DFT-r2SCAN run on lanthanum lutetium yttrium oxide (LaLuY2O6) (Pm, no. 6), -0.5% uniaxial strain along [100] finished: lattice constant a = 5.839 Å, lattice constant b = 3.673 Å, lattice constant c = 6.536 Å, density = 6.963 g/cm³, mean distance to the nearest neighbour = 2.259 Å, shortest distance from Y to its first shell of neighbours = 2.174 Å
DFT-r2SCAN run on cadmium gallium bismuth sulfide (CdGa4Bi4S) (R3m, no. 160) finished: lattice constant a = 4.442 Å, lattice constant c = 53.98 Å, density = 6.802 g/cm³, mean distance to the nearest neighbour = 2.645 Å
DFT-r2SCAN run on intermetallic Au2AgIn2Sn (P-4m2, no. 115) finished: lattice constant a = 4.643 Å, lattice constant c = 6.439 Å, density = 10.17 g/cm³, mean distance to the nearest neighbour = 2.824 Å, shortest distance from Sn to its first shell of neighbours = 2.820 Å, longest distance from Sn to its first shell of neighbours = 2.820 Å
DFT-r2SCAN run on intermetallic La3Zn2Al (P4/mmm, no. 123) finished: lattice constant a = 3.730 Å, lattice constant c = 11.59 Å, density = 5.919 g/cm³, mean distance to the nearest neighbour = 3.258 Å
DFT-HSE06 run on intermetallic SrLiBi (P-6m2, no. 187) finished: lattice constant a = 4.768 Å, lattice constant c = 4.615 Å, density = 5.547 g/cm³, mean distance to the nearest neighbour = 3.033 Å
DFT-r2SCAN run on ordered Cs0.5K0.25Rb0.25AuSe (Imm2, no. 44), -2% uniaxial strain along [100] finished: lattice constant a = 6.854 Å, lattice constant b = 13.75 Å, lattice constant c = 8.631 Å, density = 6.101 g/cm³, mean distance to the nearest neighbour = 2.783 Å, shortest distance from Se to its first shell of neighbours = 2.433 Å
DFT-PBEsol run on AgBTe2 (Cc, no. 9), at 4 GPa finished: lattice constant a = 4.377 Å, lattice constant b = 14.16 Å, lattice constant c = 5.970 Å, density = 7.095 g/cm³, mean distance to the nearest neighbour = 2.206 Å, mean distance from the Te site to its first shell of neighbours = 2.174 Å
DFT-r2SCAN run on intermetallic V4Mo (R-3m, no. 166), at 12 GPa finished: lattice constant a = 4.178 Å, lattice constant c = 12.89 Å, density = 7.663 g/cm³, mean distance to the nearest neighbour = 2.540 Å
DFT-r2SCAN run on NiAs-type AlAs (P63/mmc), +2.4% biaxial strain in the (0001) plane finished: lattice constant a = 3.851 Å, lattice constant c = 5.833 Å, density = 4.517 g/cm³, mean distance to the nearest neighbour = 2.659 Å, shortest distance from Al to its first shell of neighbours = 2.659 Å, longest distance from Al to its first shell of neighbours = 2.659 Å; vs experimental value: unstrained AlAs (zincblende, F-43m): density = 3.7 g/cm³ (298 K)
DFT-HSE06 run on Na2CaHfTe4 (P2/m), at 2 GPa finished: lattice constant a = 7.487 Å, lattice constant b = 4.237 Å, lattice constant c = 7.663 Å, density = 5.564 g/cm³, mean distance to the nearest neighbour = 2.980 Å, shortest distance from Hf to its first shell of neighbours = 2.873 Å
DFT-r2SCAN run on BeZnSeTe (R3m, no. 160) finished: lattice constant a = 4.008 Å, lattice constant c = 19.56 Å, density = 5.144 g/cm³, mean distance to the nearest neighbour = 2.341 Å, shortest distance from Se to its first shell of neighbours = 2.223 Å, longest distance from Se to its first shell of neighbours = 2.462 Å
DFT-PBEsol run on cesium sodium sulfide (CsNaS) (P4/nmm, no. 129) finished: lattice constant a = 4.746 Å, lattice constant c = 7.819 Å, density = 3.544 g/cm³, mean distance to the nearest neighbour = 3.062 Å; vs experimental value: a = 4.821, c = 7.856 Å (diffraction)
DFT-r2SCAN run on Mg2BeHgZn2Te6 (C2, no. 5) finished: lattice constant a = 6.220 Å, lattice constant b = 18.68 Å, lattice constant c = 6.227 Å, density = 5.299 g/cm³, mean distance to the nearest neighbour = 2.618 Å, β of the conventional cell = 90.10 °
DFT-HSE06 run on magnesium lanthanum vanadium oxide (MgLa2VO6) (R-3, no. 148) finished: lattice constant a = 5.559 Å, lattice constant c = 13.24 Å, density = 6.312 g/cm³, mean distance to the nearest neighbour = 2.029 Å
DFT-r2SCAN run on intermetallic CaMgAgGa (F-43m, no. 216) finished: lattice constant a = 6.972 Å, density = 4.743 g/cm³, mean distance to the nearest neighbour = 3.019 Å
DFT-PBEsol run on ordered Cd0.25Hg0.75Se0.5Te0.5 (Cmm2, no. 35) finished: lattice constant a = 8.931 Å, lattice constant b = 8.937 Å, lattice constant c = 6.309 Å, density = 7.435 g/cm³, mean distance to the nearest neighbour = 2.697 Å
r2SCAN+D3(BJ) run on As4Se5 (P21/m, no. 11), at 3 GPa finished: lattice constant a = 7.171 Å, lattice constant b = 7.835 Å, lattice constant c = 8.032 Å, density = 5.210 g/cm³, mean distance to the nearest neighbour = 2.387 Å, shortest distance from As to its first shell of neighbours = 2.378 Å
DFT-PBEsol run on intermetallic La3In2Ga (P-3m1, no. 164) finished: lattice constant a = 5.420 Å, lattice constant c = 6.660 Å, density = 7.018 g/cm³, mean distance to the nearest neighbour = 3.290 Å
DFT-HSE06 run on ordered SrSn2Te2.5S0.5 (C2/m, no. 12) finished: lattice constant a = 7.799 Å, lattice constant b = 13.63 Å, lattice constant c = 7.804 Å, density = 5.593 g/cm³, mean distance to the nearest neighbour = 3.098 Å, β of the conventional cell = 109.1 °
DFT-HSE06 run on barium lanthanum ruthenium oxide (Ba2LaRuO6) (P-1, no. 2), +1% biaxial strain in the (100) plane (remark: not the ground state) finished: lattice constant a = 5.987 Å, lattice constant b = 6.068 Å, lattice constant c = 6.100 Å, density = 6.471 g/cm³, mean distance to the nearest neighbour = 2.160 Å, shortest distance from Ba to its first shell of neighbours = 2.785 Å
DFT-r2SCAN run on NiPtAl2 (P4/mmm), +0.8% uniaxial strain along [001] finished: lattice constant a = 4.043 Å, lattice constant c = 3.233 Å, density = 9.669 g/cm³, mean distance to the nearest neighbour = 2.588 Å, shortest distance from Pt to its first shell of neighbours = 2.588 Å, longest distance from Pt to its first shell of neighbours = 3.233 Å
DFT-r2SCAN run on InGa3SbAs3 (Amm2), at 0.5 GPa finished: lattice constant a = 4.152 Å, lattice constant b = 8.320 Å, lattice constant c = 11.78 Å, density = 5.474 g/cm³, mean distance to the nearest neighbour = 2.489 Å, shortest distance from Ga to its first shell of neighbours = 2.444 Å
DFT-HSE06 run on Ba3In2As3P (C2, no. 5) finished: lattice constant a = 14.33 Å, lattice constant b = 11.10 Å, lattice constant c = 7.221 Å, density = 5.188 g/cm³, mean distance to the nearest neighbour = 2.826 Å, β of the conventional cell = 90.16 °
DFT-HSE06 run on potassium scandium manganese chloride (KScMnCl6) (P312, no. 149) finished: lattice constant a = 6.576 Å, lattice constant c = 6.969 Å, density = 2.238 g/cm³, mean distance to the nearest neighbour = 2.580 Å
DFT-r2SCAN run on Sr3Ga3Ge2SbO14 (P321, no. 150), +3% biaxial strain in the (0001) plane finished: lattice constant a = 8.632 Å, lattice constant c = 5.012 Å, density = 4.945 g/cm³, mean distance to the nearest neighbour = 1.899 Å, shortest distance from Ga to its first shell of neighbours = 1.835 Å, longest distance from Ga to its first shell of neighbours = 1.882 Å
DFT-r2SCAN run on intermetallic Ag5Cu (Pmmm, no. 47) finished: lattice constant a = 2.845 Å, lattice constant b = 3.959 Å, lattice constant c = 8.720 Å, density = 10.19 g/cm³, mean distance to the nearest neighbour = 2.796 Å
DFT-r2SCAN run on Na2TlPSe4 (I-42m, no. 121), at 4 GPa finished: lattice constant a = 7.207 Å, lattice constant c = 7.633 Å, density = 5.003 g/cm³, mean distance to the nearest neighbour = 2.466 Å, shortest distance from Tl to its first shell of neighbours = 3.256 Å, longest distance from Tl to its first shell of neighbours = 4.077 Å
r2SCAN+D3(BJ) run on cinnabar (mercuric sulfide) (P3221, no. 154), -0.8% biaxial strain in the (11-20) plane finished: lattice constant a = 4.159 Å, lattice constant c = 9.473 Å, density = 8.111 g/cm³, mean distance to the nearest neighbour = 2.381 Å, shortest distance from S to its first shell of neighbours = 2.380 Å, longest distance from S to its first shell of neighbours = 2.382 Å; vs experimental value: unstrained HgS (cinnabar, P3121): density = 8.05 g/cm³ (single crystal); unstrained HgS (α, cinnabar, P3121): a = 4.146, c = 9.494 Å
DFT-r2SCAN run on CsNa2F3 (Immm) finished: lattice constant a = 3.963 Å, lattice constant b = 4.530 Å, lattice constant c = 11.55 Å, density = 3.779 g/cm³, mean distance to the nearest neighbour = 2.360 Å, mean distance from Na to its 5 nearest neighbours = 2.256 Å
DFT-r2SCAN run on IrAl3 (Pm-3n) finished: lattice constant a = 4.864 Å, density = 7.883 g/cm³, mean distance to the nearest neighbour = 2.504 Å
DFT-HSE06 run on BAl4As4Sb (I-4m2, no. 119) finished: lattice constant a = 3.932 Å, lattice constant c = 28.60 Å, density = 4.057 g/cm³, mean distance to the nearest neighbour = 2.401 Å, shortest distance from B to its first shell of neighbours = 2.259 Å, longest distance from B to its first shell of neighbours = 2.259 Å
DFT-r2SCAN run on intermetallic Cd3Zn2Sn (P4/mmm, no. 123) (remark: doubtful: the k-mesh, or the interpolation on it, may be too coarse) finished: lattice constant a = 3.105 Å, lattice constant c = 12.68 Å